Compound  Space group  Case  Theory  Remark  Result  experiment
bayerite H3AlO3  -  -  MACE-MPA-0+D3(BJ) (machine-learned potential)  -  volume 7.3 Å³/atom  -
WZ AlAs  -  ε_biax = +2% in the (0001) plane  PBE  -  strain normal to the (0001) plane -0.846 %  -
Ta2TiC3  P-3m1, trigonal  under uniaxial strain of +1.5% in the [0001] direction  PBEsol  -  volume 10.7 Å³/atom  -
Sn2S2SeTe  P3m1, trigonal  ε_biax = +0.75% in the (0001) plane  PBE+D3(BJ)  -  volume 25.5 Å³/atom  -
wurtzite BP  -  -  WC  without LO-TO splitting  highest zone-center phonon frequency 820 cm-1  BP (zinc blende, F-43m): highest zone-centre phonon 794 cm⁻¹ (300 K, Raman scattering)
Rb2PtCl6  Fm-3m, cubic  using the K2PtCl6 cell parameters  GW (G₀W₀@PBE)  -  calculated band gap 3.97 eV  -
La2ReO5  P4/n, tetragonal  -  PBEsol  doubtful  hole mass (harmonic mean over directions) 2.068 m_e  -
In2Ga3Al3N8  Pm, monoclinic  ε_biax = -3% in the (001) plane  r²SCAN  -  volume 11.5 Å³/atom  -
SrAl2HfO6  R32  -  PBEsol  -  mean electron effective mass 0.64 m_e  -
Si2CGe  P-4m2, tetragonal  under uniaxial strain of -3% in the [100] direction, other dimensions fixed  GFN1-xTB (tight binding)  -  density of states within about 0.2 eV of the Fermi level 0.133 states/eV per atom; energy relative to the unstrained cell 10.34 meV/atom; uniaxial stress, positive in tension -6.814 GPa  -
rock-salt TiC  -  -  PBE  without LO-TO splitting  highest zone-center phonon frequency 512 cm-1  -
Se  P3121, trigonal  +2.4% shear deformation between [0001] and [11-20]  MACE-MPA-0+D3(BJ) (machine-learned potential)  doubtful: it relaxed to a cell whose proportions differ from the given one's by over 8%; without LO-TO splitting  highest zone-center phonon frequency 206 cm-1  unstrained Se (trigonal, P3121): highest zone-centre phonon 237 cm⁻¹ (A1 mode, Raman scattering)
Cd2SeTe  P3m1, trigonal  -  PBE  -  lattice constant a 4.518 Å; lattice constant c 7.394 Å; density 5.481 g/cm³; mean distance to the nearest neighbour 2.725 Å  -
Ta2Be  I4/mcm  -  PBE  doubtful: it includes the strain energy of another functional's geometry  formation energy -0.15 eV/atom  -
MoCSi  I4mm  +2% biaxial strain in the (001) plane  PBEsol  -  density of states within about 0.2 eV of the Fermi level 0.418 states/eV per atom; mean Fermi velocity 4.325 10⁵ m/s; mean in-plane stress, positive in tension 7.341 GPa  -
ZrIr3Si3Ge  Pm, monoclinic  -  PBEsol  -  density of states within about 0.2 eV of the Fermi level 0.316 states/eV per atom  -
SnBr4  P21/c, monoclinic  -  r2SCAN+D3(BJ)  doubtful  hole mass (harmonic mean over directions) 1.429 m_e  -
Ga2PAs  Cm, monoclinic  under uniaxial strain of +1.6% in the [001] direction, other dimensions fixed  PBEsol+D3(BJ)+SOC  -  calculated smallest direct gap 0.831 eV  GaP0.5As0.5 (alloy, F-43m): smallest direct gap 2.04 eV (polycrystal, 1e+17 carriers per cm³, 300 K, electroreflectance)
Fe2PtPd  P4/mmm, tetragonal  -  EAM (force field)  -  volume 13.0 Å³/atom  -
V4AgAl11  P4mm, tetragonal  -  PBE  -  formation energy -0.16 eV/atom  -
Li2TaNbO6  R3, rhombohedral  ε_biax = -2% in the (0001) plane  SevenNet-l3i5 (machine-learned potential)  -  energy relative to the unstrained cell 5.736 meV/atom; mean in-plane stress, positive in tension -4.263 GPa  -
GeS  -  two-dimensional crystal  rev-vdW-DF2  doubtful  mean electron effective mass 0.25 m_e  -
Mg5ZnO6  P31m, trigonal  under biaxial strain of +3% in the (10-10) plane, other dimensions fixed  HSE06@PBE  -  calculated band gap 4.45 eV  -
Ga4TeSe3  P3m1, trigonal  under uniaxial strain of +2.4% in the [11-20] direction, other dimensions fixed  SevenNet-l3i5+D3(BJ) (machine-learned potential)  -  lowest optical phonon at the zone centre (negative if imaginary) 14.52 cm⁻¹  -